Calculated properties

Sc2Ge2Se5 [Cm] was studied in hybrid DFT (HSE06), where its V/N equals 23.8 Å³ per atom. Within PET-OMat-S (machine-learned potential), LaNi<sub>2</sub>GeSb [P4/nmm] is found to have a V/N of 18.8 Å³ per atom. Within PET-OMat-S (machine-learned potential), Pt<sub>3</sub>Cu<sub>4</sub> [R3m] is found to have a V/N of 13.7 Å³ per atom. Fe2Co2Pd [I4/mmm] was studied in DFT-PBEsol, where its V/N equals 11.7 Å³ per atom. Within PET-OMat-S (machine-learned potential), Mg<sub>2</sub>CdSc<sub>3</sub>Ta<sub>3</sub> [Fmm2] is found to have a V/N of 20.7 Å³ per atom. Co<sub>5</sub>Si [P4/mmm] was studied in DFT (r2SCAN), where its V/N equals 10.7 Å³ per atom. Within DFT-PBEsol, MgSc3Pd2 [P4/mmm] is found to have a V/N of 19.0 Å³ per atom. Within DFT-PBEsol, Sc<sub>2</sub>FeAg [P4/mmm] is found to have a V/N of 16.8 Å³ per atom. Within DFT (r2SCAN), BaSrMgIn [F-43m] is found to have a V/N of 37.2 Å³ per atom. Within DFT (r2SCAN), BaZnO<sub>2</sub> [P3<sub>1</sub>21] is found to have a V/N of 16.8 Å³ per atom. In the lab, BaZnO2 (P3121) shows a volume of 17.00 Å³/atom (diffraction). Within DFT (LDA), NaCuAgPS<sub>4</sub> [I-4] is found to have a V/N of 19.3 Å³ per atom. Within DFT-PBEsol, ZrCuGeAs [P4/nmm] is found to have a V/N of 16.2 Å³ per atom.